## CaSn2Se4F2 (C2/m)
r2SCAN results
mean atomic volume: 24.4 Å³ per atom

## hexagonal Sc-Mn-Fe compound Sc2Mn3Fe (P63/mmc, hexagonal)
PBEsol results
mean atomic volume: 13.3 Å³ per atom

## trigonal scandium cobalt nickel arsenide ScCoNi3As4 (P3m1, trigonal)
r²SCAN+rVV10 results
mean atomic volume: 14.9 Å³ per atom

## monoclinic nickel manganese oxide Ni7Mn23O40 (C2, monoclinic)
r²SCAN+U results
mean atomic volume: 10.8 Å³ per atom

## tetragonal lithium rhodium beryllium hydride Li14Rh3Be2H11 (I4mm, tetragonal)
r2SCAN results
mean atomic volume: 9.4 Å³ per atom

## tetragonal Rb5S4F (I4/mcm, tetragonal)
r²SCAN+rVV10 results
mean atomic volume: 30.9 Å³ per atom

## rhombohedral magnesium vanadium technetium oxide Mg4V7Tc5O24 (R3, rhombohedral)
r2SCAN results
mean atomic volume: 10.2 Å³ per atom

## monoclinic niobium molybdenum manganese phosphide NbMoMn3P5 (P21/m, monoclinic)
r²SCAN+rVV10 results
mean atomic volume: 14.5 Å³ per atom

## Co2NbTe6 (R3m)
r²SCAN+rVV10 results
mean atomic volume: 24.8 Å³ per atom

## tetragonal thallium titanium oxide Tl4TiO4 (P4/mbm, tetragonal)
r2SCAN results
mean atomic volume: 24.0 Å³ per atom

## monoclinic divanadium pentoxide (V2O5) (P21/m, monoclinic), spin polarization neglected
r²SCAN+U+rVV10 results
mean atomic volume: 12.2 Å³ per atom
measured: V2O5 (Pmmn): volume = 12.91 Å³/atom (diffraction)

## Ti2FeCoSi (Cm)
r2SCAN results
mean atomic volume: 13.1 Å³ per atom